Computed values

BaTi2SnO6 (P4/mmm) by r2SCAN meta-GGA -> formation enthalpy -2.92 eV per atom
AlIn$_{3}$NSb$_{3}$ (No. 160), (0001)-plane biaxial strain: +1.2% by DFT (PBEsol) -> V/N 27.4 A^3/atom
rhombohedral germanium selenide by PET-OMat-S (machine-learned potential) (remark: without LO-TO splitting) -> maximum zone-center phonon frequency (no LO-TO splitting) 168 1/cm [expt.: GeSe (gamma, hexagonal layered, P63mc): highest zone-centre phonon = 269 cm⁻¹ (Raman spectroscopy)]
potassium cadmium phosphide (K$_{4}$CdP$_{2}$) (No. 166), lattice parameters set to K$_{4}$ZnP$_{2}$ values by HSE06@PBE -> calculated E$_{gap}$ 1.64 eV
cadmium mercury zinc sulfide (Cd$_{2}$HgZn$_{3}$S$_{6}$) (No. 156) by r2SCAN meta-GGA -> electron effective mass m* 0.16 m0
GaAlPAs (No. 160), (11-20)-plane biaxial strain: +1% by DFT (PBEsol) (remark: doubtful) -> ⟨ε$_{∞}$⟩ 10.65, n$_{∞}$ (orientational average) 3.264
magnesium cadmium oxide (Mg$_{4}$CdO$_{5}$) (No. 87), lattice parameters set to Mg$_{4}$ZnO$_{5}$ values by DFT (PBE) -> calculated lowest direct band-gap energy E$_{dir}$ 3.615 eV
SnCdSeTe (Pm) by rVV10 -> density ρ 6.147 g/cc, nearest-neighbor distance averaged over all atoms 2.903 angstrom, unit-cell edge length a 4.460 angstrom, b 4.401 angstrom, c 12.05 angstrom, lattice angle β of the conventional cell 90.11 degrees
aluminum tantalum niobium sulfide (Al$_{2}$TaNbS$_{8}$) (No. 5) by revPBE (remark: doubtful) -> directionally averaged hole effective mass (harmonic mean) 1.112 m0
copper iron hafnium oxide (CuFeHf$_{2}$O$_{6}$) (No. 146) by LDA+U -> max. atomic spin moment m$_{s}$ 4.315 μB
BaNi$_{2}$AsP (No. 107) by DFT (PBEsol) -> V/N 18.7 A^3/atom
Ca3Ag3AsP2 (P3) by PET-OMat-S (machine-learned potential) -> formation enthalpy -0.77 eV per atom
tungsten arsenide (WAs) (No. 109), lattice parameters set to TaAs values by r2SCAN meta-GGA -> electronic density of states near the Fermi level (within about 0.2 eV) 0.640 states/eV per atom, ⟨v$_{F}$⟩ 4.009 10⁵ m/s
Ba2LaAg5S6 (C2/m), +2.4% biaxial strain in the (001) plane by DFT (PBEsol) -> unit-cell edge length a 14.11 angstrom, b 4.326 angstrom, c 10.84 angstrom, density ρ 5.763 g/cc, nearest-neighbor distance averaged over all atoms 2.610 angstrom, shortest bond length from Ag to its first coordination sphere 2.392 angstrom [expt.: Ba2LaAg5S6 (C2/m): a = 13.909, b = 4.229, c = 11.213 Å (single crystal, 115 K, single-crystal X-ray diffraction, on the paper's own axes)]
Ge3SO6 (Cmcm) by rev-vdW-DF2 -> electron effective mass m* 0.67 m0
Co$_{4}$GeSi$_{3}$ (No. 146), uniaxial strain ε = +2% along [11-20] by DFT (PBE) -> strain energy per atom 3.480 meV/atom, stress along the uniaxial loading direction (positive for tension) 5.038 GPa
Cd$_{3}$HgSTe$_{3}$ (No. 46) by MACE-MPA-0 (machine-learned potential) -> V/N 33.9 A^3/atom
ScMg2Se3F (P-6m2) by DFT (PBE) -> calculated E$_{gap}$ 1.50 eV
titanium nitride, (001)-plane biaxial strain: -0.75% by MEAM (force field) -> strain energy per atom 2.387 meV/atom, average in-plane stress (σ$_{xx}$ + σ$_{yy}$)/2 (tensile > 0) -5.401 GPa
VCuI2F (C2/m), at 1.5 GPa by HSE03 (remark: doubtful: differences from other cells or methods may come from unequal k-meshes, smearings or other settings) -> max. atomic spin moment m$_{s}$ 2.089 μB
Fe9CoPtPd (Pm) by DFT (PBEsol) -> unit-cell edge length a 5.005 angstrom, b 4.025 angstrom, c 7.146 angstrom, density ρ 9.960 g/cc, nearest-neighbor distance averaged over all atoms 2.457 angstrom, lattice angle β of the conventional cell 92.08 degrees
PtPb3Se2Te2 (Pm) by GFN1-xTB (tight binding) (remark: doubtful: it relaxed to a cell whose proportions differ from the given one's by over 8%) -> compression modulus 69 GPa
Nb4AsP3 (C2), +3% shear strain between [001] and [010] by DFT (PBEsol) -> calculated E$_{gap}$ 0.00 eV
intermetallic Pt$_{3}$Zn$_{3}$Ga$_{2}$ (No. 25) by DFT (PBEsol) -> formation enthalpy -0.40 eV per atom